Computed values

- GaAlNSb [Cc]: evGW0@r2SCAN computed electronic band gap 1.30 eV
- PbFeO₃ [Pm-3m]: LDA computed electronic band gap 0.00 eV
- tetragonal PbTiO₃ [P4mm], +2.4% shear strain between [100] and [001]: HSE computed electronic band gap 2.99 eV
- chalcopyrite CdGeAs2 [I-42d], +1.5% uniaxial strain along [110]: B1WC computed electronic band gap 0.38 eV; vs expt.: unstrained CdGeAs2 (I-42d): band gap 0.53 eV
- Ge2BiSbSe5 [Cm], +1% uniaxial strain along [100]: evGW@r2SCAN computed electronic band gap 0.36 eV
- NiCuTe [F-43m], -3% biaxial strain in the (001) plane, other dimensions held: HISS+SOC computed electronic band gap 0.00 eV
- LiSc₂TaO₆ [R3], +0.75% biaxial strain in the (0001) plane: HSE computed electronic band gap 5.98 eV
- MgZn₅S₄Se₂ [P3m1], +2% biaxial strain in the (0001) plane, other dimensions held: HSE computed electronic band gap 2.66 eV
- SrMgC2O6 [R-3], +2% biaxial strain in the (0001) plane: HISS+SOC computed electronic band gap 8.10 eV
- NbSi [P2₁3]: HISS computed electronic band gap 0.00 eV
- SrZn₂AlSi [Imm2], on the lattice of CaZn2AlSi: HSEsol computed electronic band gap 0.00 eV
- CaCu₅Si [P4/mmm]: HSE12s computed electronic band gap 0.00 eV
- Ga₇PSb₆ [I-4m2], on the lattice of Al7PSb6: rev-vdW-DF2 computed electronic band gap 0.00 eV
- LaHfAu₂Ga₂ [P-6m2]: HSE computed electronic band gap 0.00 eV
- Pb3GeSe4 [R-3m], on the lattice of Pb3SnSe4: LC-ωPBE computed electronic band gap 5.07 eV
- Hg2Zn2STe3 [Pm], at 4 GPa: HSEsol computed electronic band gap 0.18 eV
- AgAuSnO₂ [C2/c]: HSE computed electronic band gap 1.44 eV
- NiTe [R-3m], +2% uniaxial strain along [1-100], other dimensions held: PBEsol+DMFT computed electronic band gap 0.00 eV
- Ge₂Si [P-62m]: HSE computed electronic band gap 0.00 eV
- Mg₃Mn₃Se₄Te₂ [P3m1], +2% biaxial strain in the (0001) plane: HSE (remark: not the ground state) computed electronic band gap 1.48 eV
- CuZnHgBTe₄ [I-4]: LDA computed electronic band gap 0.58 eV
- YRh₂Ga₂ [Fmmm]: rSCAN computed electronic band gap 0.00 eV
- Zn₂CdSe₃ [I2₁2₁2₁]: GGA-PBEsol computed electronic band gap 0.25 eV
- VPt₃ [Pm-3m], -2% uniaxial strain along [111]: HSE computed electronic band gap 0.00 eV
- La₂GaCu₃O₆ [C2/m]: r2SCANh computed electronic band gap 3.14 eV
- SrMg₂H₆ [P-31m], -2.25% biaxial strain in the (11-20) plane, other dimensions held: HISS computed electronic band gap 4.44 eV
- Cu₂CdGeSe₄ [I-42m], on the lattice of Cu2CdSnSe4: HSE computed electronic band gap 0.70 eV; vs expt.: unstrained Cu2CdGeSe4 (tetragonal stannite, I-42m): band gap 1.2 eV (single crystal, 300 K, optical absorption)
- Sr2AsCl [R-3m], +3% biaxial strain in the (0001) plane: LDA computed electronic band gap 1.16 eV
- ScZr4TaSi4 [P4/m]: HISS+SOC computed electronic band gap 0.00 eV
- phenacite-type Ge₃N₄, -3% biaxial strain in the (10-10) plane, other dimensions held: rMS-RPBEl computed electronic band gap 3.01 eV
- KSr₂Nb₃O₁₀ [P4/mmm]: DD-RSH-CAM computed electronic band gap 4.23 eV
- Ge3Si11 [I-4m2]: evGW0@PBEsol computed electronic band gap 0.79 eV